{"formula": "triclinic C12H12Br2Cl2CuN2", "sg": "P-1, no. 2", "case": "ε_biax = +1.5% in the (001) plane", "xc": "rVV10", "total magnetic moment per atom [μB per atom]": 0.03}
{"formula": "monoclinic Al1 Lu2 Nb1 O7", "sg": "Cm, no. 8", "case": "ε_biax = -0.8% in the (001) plane", "xc": "DFT-r2SCAN", "remark": "doubtful", "harmonic mean of the directional hole effective masses [m_0]": 3.098}
{"formula": "tetragonal Ca1 In2 Se4", "sg": "P-42m, no. 111", "xc": "PET-OMat-S (machine-learned potential)", "formation enthalpy [eV/atom]": -0.88}
{"formula": "rhombohedral Be2 F8 Na2 Sr1", "sg": "R-3m, no. 166", "xc": "optPBE-vdW", "calculated lowest direct bandgap [eV]": 7.232}
{"formula": "monoclinic Cd1 S1 Se2 Te3 Zn5", "sg": "Pm, no. 6", "xc": "PET-OMat-S (machine-learned potential)", "formation enthalpy [eV/atom]": -0.56}
{"formula": "tetragonal O2 Ti1", "sg": "I41/a, no. 88", "case": "at the lattice parameters of NbO2", "xc": "DFT-PBEsol", "harmonic mean of the directional hole effective masses [m_0]": 2.055, "highest Γ-point phonon frequency of the simulation cell [1/cm]": 757.2, "measured": "unstrained O2 Ti1 (anatase, I41/amd): hole mass = 0.8 m_e (298 K)"}
{"formula": "hexagonal Ba1 Hg1 Pb1", "sg": "P63/mmc, no. 194", "xc": "SCAN", "remark": "doubtful: it includes the strain energy of another functional's geometry", "formation enthalpy [eV/atom]": -0.70}
{"formula": "Na2ZrTeO6", "sg": "R-3", "xc": "DFT-PBEsol", "mean atomic volume [Å³/atom]": 12.1}
{"formula": "FeB-type TiSi", "sg": "Pnma", "case": "+4.5% shear strain between [001] and [010]", "xc": "DFT-HSE06", "N(E) within ~0.2 eV of EF [states/eV per atom]": 0.197, "strain energy Es [meV/atom]": 9.597, "stress in shear [GPa]": 4.654}
{"formula": "β′-TaRu", "xc": "DFT-r2SCAN", "mean atomic volume [Å³/atom]": 15.8, "measured": "volume = 15.96 Å³/atom (diffraction)"}
{"formula": "tetragonal Fe1 O4 Sb1", "sg": "I41/a, no. 88", "case": "at a pressure of 6 GPa", "xc": "r²SCAN+rVV10", "total magnetic moment per atom [μB per atom]": 0.83}
{"formula": "monoclinic S1 Sb2 Se1 Te1", "sg": "C2/m, no. 12", "case": "ε_biax = -3% in the (100) plane", "xc": "PET-OMat-S+D3(BJ) (machine-learned potential)", "strain energy Es [meV/atom]": 11.27, "average in-plane normal stress (+ tensile, − compressive) [GPa]": -2.337}